DFT results

1. O3-NaCoO2 [R-3m]: PBEsol lattice parameter along the a axis 2.890 Å, c-axis lattice parameter 15.38 Å, density 5.100 g cm⁻³, mean distance to the closest neighbouring atom 2.022 Å, mean bond length at the Co site for 6-fold coordination 1.925 Å; vs measured: a = 2.886, c = 15.587 Å (O3-type layered, 300 K, hexagonal setting, synchrotron powder XRD)
2. ZrSiC2 [P3m1]: MACE-MPA-0 (machine-learned potential) formation enthalpy 0.11 eV atom⁻¹
3. InGa2P2As [P3m1], S(P) defect (next to 4 Ga), 1/8 substitution: PBE+D4 substitutional energy 0.08 eV
4. Al2AsPO8 [I-4], Cd(Al) defect, 1/4 substitution: PBE+D3 (remark: doubtful: it includes the strain energy of another functional's geometry) substitutional energy 7.14 eV
5. NiClI [R3m]: LDA bulk modulus B 31 GPa
6. ZrTiTaN3 [P3m1], Hf substituting for Ta, 1 in 4: vdW-DF-C09 near-Fermi-level density of states (DOS, window half-width ≈ 0.4 eV) 0.364 states/eV per atom
7. In2SeS [P-3m1]: LDA computed E_g 0.36 eV
8. ZrGeHf4O12 [I222]: PBE mixing enthalpy with respect to C222 GeHf2O6 and C222 ZrHf2O6 -0.118 meV per atom
9. TaVC2 [P4/mmm], neutral V vacancy, 32-atom cell: r²SCAN average outward relaxation of the first-neighbor shell around the defect 0.055 Å, maximum displacement of a host atom from its unrelaxed position 0.140 Å
10. InAlP2 [P3m1], (11-20) surface plane, t_film = 4.0 Å: PBE ionization potential 5.76 eV
11. Bi3SbTe6 [Pm], free-standing 2D crystal, 1-layer-thick film: PBE+D3(BJ) (remark: doubtful) cleavage energy 0.39 J/m²
12. NbW2CN2 [P-6m2]: LDA elastic constant C33 889.5 GPa, elastic constant C44 240.2 GPa
13. LiMg2Sn [Cm], (010) surface plane, t_film = 10.0 Å: LDA mean distance to the closest neighbouring atom 2.898 Å, film thickness t from the outermost nuclear positions 8.447 Å, shortest interatomic distance 2.856 Å
14. CdZnO2 [R3m]: SevenNet-0 (machine-learned potential) mean atomic volume 14.6 Å³/atom
15. LaBi, (001)-cut slab, thickness ≈ 10 Å, Y substituted for the outermost La: PBE mean distance to the closest neighbouring atom 3.200 Å, distance between the outermost atomic planes 6.701 Å, nearest-neighbor distance between a substituted site and the rest of the film 3.063 Å
16. Mg2AsCl [R3m], (11-20) surface plane, t_film = 8.7 Å: PBE+D3 electron affinity χ 4.38 eV